DFT results

- Sr2Cu [I4/mmm], (110) surface, 8.0 Å film: HISS calculated band gap 0.00 eV
- As8TaW7 [Cm, monoclinic]: vdW-DF2 calculated band gap 0.00 eV
- NbRh(110) surface [Pmma, orthorhombic], slab thickness = 7.8 Å: HSE06 calculated band gap 0.00 eV [expt.: bulk NbRh (phase not stated): band gap = 0 eV (a metal, no gap)]
- CaGe3V(10-10) surface [P63/mmc, hexagonal], slab thickness = 21.3 Å: HSE06 calculated band gap 0.00 eV
- Al2C2NbZr3(11-20) surface [P3m1, trigonal], slab thickness = 4.8 Å: r2SCAN calculated band gap 0.00 eV
- Co2Ni3Pt(0001) surface [R-3m, rhombohedral], slab thickness = 12.4 Å: HSE06 calculated band gap 0.00 eV
- Nb3V2W3 [Cmmm, orthorhombic]: HISS calculated band gap 0.00 eV
- ErSe2Tl(11-20) surface [R-3m, rhombohedral], slab thickness = 4.1 Å: HSE06 calculated band gap 2.75 eV
- PPd4(110) surface [I41/a, tetragonal], slab thickness = 5.4 Å: r²SCAN+rVV10 calculated band gap 0.00 eV
- AgF [P63/mmc]: HSE12 calculated band gap 2.06 eV [expt.: AgF (phase not stated): band gap = 2.8 eV (single crystal, indirect)]
- Heusler Fe2SiTi(110) surface, slab thickness = 4.0 Å: r²SCAN+rVV10 (remark: doubtful) calculated band gap 0.00 eV [expt.: Fe2SiTi (full Heusler L2_1, Fm-3m): band gap = 0.4 eV (film, 300 K, optical absorption)]
- AlGaS2Se [Cmc21, orthorhombic]: MS1 calculated band gap 1.85 eV
- AgAs2Sc(100) surface [P4/nmm, tetragonal], slab thickness = 9.6 Å: HSE06 calculated band gap 0.00 eV
- Cl6Cs2MnTl, (110)-oriented film, around 8 Å in thickness, indices relative to the ordered structure's axes, outermost Cl exchanged for I: HSEsol calculated band gap 0.00 eV
- Ca4PbTe5(100) surface [I4/mmm, tetragonal], slab thickness = 4.5 Å: HSE06 calculated band gap 2.53 eV
- Ba3CrN3(0001) surface [P63/m, hexagonal], slab thickness = 5.4 Å: PBEsol calculated band gap 0.32 eV
- AsAuC2Mn4(11-20) surface [P-6m2, hexagonal], slab thickness = 4.4 Å: HSE06 calculated band gap 0.00 eV
- Pb4SSe4Sn [I4/m, tetragonal]: EV93 calculated band gap 0.55 eV
- CaLa2Pt2 [P4/mbm, tetragonal]: r2SCAN calculated band gap 0.00 eV
- HfN2Nb(010) surface [Pbcm, orthorhombic], slab thickness = 10.5 Å: HISS+SOC calculated band gap 0.00 eV
- Sc4AgIn2Ga [R-3m], (10-10) surface, 4.2 Å film: WC calculated band gap 0.00 eV
- Cu4ZnCdGe2Se8 [Amm2]: AM05 calculated band gap 0.00 eV
- Mg2NiY(010) surface [Cmcm, orthorhombic], slab thickness = 9.9 Å: LDA calculated band gap 0.00 eV
- Li4O5Se [C2/c, monoclinic]: r2SCAN calculated band gap 3.41 eV